Computed values

r²SCAN run on orthorhombic ScNi₂Al₅ (space group Immm) finished: average volume per atom = 15.5 Å³ per atom
r2SCAN+rVV10 run on triclinic C₁₂H₅Cl₅ (space group P-1) finished: average volume per atom = 13.8 Å³ per atom; vs experiment: volume = 14.60 Å³/atom (296 K, diffraction)
r²SCAN run on orthorhombic TiNiAs₂ (space group Pnma) finished: average volume per atom = 15.1 Å³ per atom
r²SCAN run on monoclinic La₃Ni₄Zn₇ (space group C2/m) finished: average volume per atom = 17.5 Å³ per atom
r²SCAN run on tetragonal Y₂MgSn₂ (space group P4/mbm) finished: average volume per atom = 26.4 Å³ per atom
r²SCAN run on DyAuSn (space group P63mc) finished: average volume per atom = 23.4 Å³ per atom
r²SCAN run on orthorhombic Pr₂PuN₄ (space group Pbam) finished: average volume per atom = 15.6 Å³ per atom
r2SCAN+rVV10 run on Sc2Te5O13 (space group P-1) finished: average volume per atom = 14.0 Å³ per atom
r²SCAN run on hexagonal Pr₅Co₁₉B₆ (space group P6/mmm) finished: average volume per atom = 12.6 Å³ per atom; vs experiment: volume = 12.56 Å³/atom (diffraction)
r2SCAN+U run on tetragonal Na₂NpGeO₆ (space group P4₂/m) finished: average volume per atom = 13.8 Å³ per atom
r²SCAN run on TaRh2Cu (space group Fm-3m) finished: average volume per atom = 14.2 Å³ per atom
r2SCAN+rVV10 run on triclinic C₂₄H₁₈N₄O₆PdS₂ (space group P-1) finished: average volume per atom = 10.7 Å³ per atom